DFT results

Compound, Symmetry, Method, Result, lab value
Ga7Dy2Ge5, "P1, no. 1", r2SCAN meta-GGA, volume per atom 22.4 Å³/atom, -
Mg2ZnNiO4, P4/mmm, DFT (PBE), max. atomic moment 1.36 Bohr magnetons; net magnetization 0.00 T; FM stabilisation energy against the most favourable competing order -319 meV per magnetic atom, -
WVBa2O6, "Fm-3m, no. 225", r²SCAN+U, formation enthalpy -2.86 eV per atom, -
WSr3N4, "P-421c, no. 114", DFT (PBE), volume per atom 17.7 Å³/atom, -
K4Sb2S7, "Fmm2, no. 42", r²SCAN+rVV10, formation enthalpy -0.84 eV per atom, -
VPO4·H2O, C2/c, r2SCAN meta-GGA, formation enthalpy -2.08 eV per atom, -
CsSrBi, Pnma, r²SCAN+rVV10, density 5.25 g/cm3; energy relative to competing phases -44 meV per atom; E_coh per atom 2.66 eV per atom, -
Cd2Mg2KP3, "R-3m, no. 166", r²SCAN+rVV10, theoretical E_gap 0.70 eV, -
CdAgF4, "C2/m, no. 12", r2SCAN meta-GGA, formation enthalpy -1.89 eV per atom, -
PdCs2I4, "P4/mmm, no. 123", "an optimally tuned hybrid (PBE-based, with a spin-orbit correction)", theoretical direct–fundamental bandgap difference (optimally tuned hybrid functional) 0.37 eV, -
rhombohedral perovskite GaLaO3, -, DD-RSH-CAM with spin-orbit coupling, theoretical E_gap 6.49 eV, "GaLaO3 (orthorhombic perovskite, Pnma): band gap = 4.4 eV"
Li3Na3OS2, "I-4m2, no. 119", r²SCANh, theoretical smallest direct gap 3.70 eV; density 1.93 g/cm3; energy relative to competing phases 195 meV per atom, -
MgRb2I4, "I4/mmm, no. 139", r²SCAN+rVV10, volume per atom 42.5 Å³/atom, -
SbAsTe3, "R3c, no. 161", r²SCAN+rVV10, volume per atom 36.6 Å³/atom, -
NbLiF6, "C2/m, no. 12", r2SCAN meta-GGA, density 3.16 g/cm3; energy relative to competing phases -82 meV per atom; E_coh per atom 5.04 eV per atom, -
InNa5O4, "Pmmn, no. 59", DFT (PBE), formation enthalpy -1.39 eV per atom, -
Mg5Si2Te, "P4/nmm, no. 129", r²SCAN+rVV10, magnetic moment 0.00 μB/atom, -
Fe2ON, "Cm, no. 8", r²SCAN+rVV10, theoretical smallest direct gap 0.76 eV, -
Os2Si3, "P-3m1, no. 164", r2SCAN meta-GGA, volume per atom 14.4 Å³/atom, Os2Si3 (P-4c2): volume = 13.75 Å³/atom (diffraction)
ordered Hf0.5Ti0.5NbRu2, "P4/mmm, no. 123", DFT (PBE), bulk elastic modulus 220 GPa, -
ScCoC2, P4/nmm, DFT (PBE), volume per atom 10.2 Å³/atom, -
MnCuSe2, "I-42d, no. 122", r²SCAN+rVV10, formation enthalpy -0.53 eV per atom, -
RbOH·2H2O, "I4mm, no. 107", r2SCAN meta-GGA, volume per atom 9.8 Å³/atom, -
Fe2Na3SbO6, "C2/m, no. 12", "PBEsol+DMFT at 600 K, paramagnetic", "largest single-axis instantaneous local moment from dynamical mean-field theory 3.89 Bohr magnetons; max. long-lived local moment m_z (DMFT, PM phase) 3.9 Bohr magnetons; paramagnetic DFT+DMFT gap 1.7 eV", -
SnInGd2, "I4/mmm, no. 139", r2SCAN meta-GGA, max. atomic moment 7.48 Bohr magnetons; net magnetization 0.00 T; magnitude of the spin polarization at the Fermi level 0.0 %; FM stabilisation energy against the most favourable competing order -30 meV per magnetic atom, -
CaNiSe2O6, "C2/c, no. 15", r²SCAN+U, magnetic moment 0.00 μB/atom, -
PdCa2I2, "P-3m1, no. 164", HSE06 hybrid DFT, theoretical smallest direct gap 1.18 eV, -
AlPS4, "P-42c, no. 112", r2SCAN meta-GGA, formation enthalpy -0.70 eV per atom, -
Cu5Ni3O8, R-3m, r2SCAN meta-GGA, magnetic moment 0.06 μB/atom, -
SrGeRuO5, "C2/c, no. 15", a test of r²SCAN's magnetic order (no splitting calculated), HSE06-calculated average altermagnetic (AM) splitting of opposite-spin bands 0.000 eV, -
Cu4Pt5Sb, "P-1, no. 2", r2SCAN meta-GGA, magnetic moment 0.00 μB/atom, -
PbB2F8, "P-3m1, no. 164", r²SCAN+rVV10, density 4.32 g/cm3; energy relative to competing phases 21 meV per atom; E_coh per atom 5.06 eV per atom, -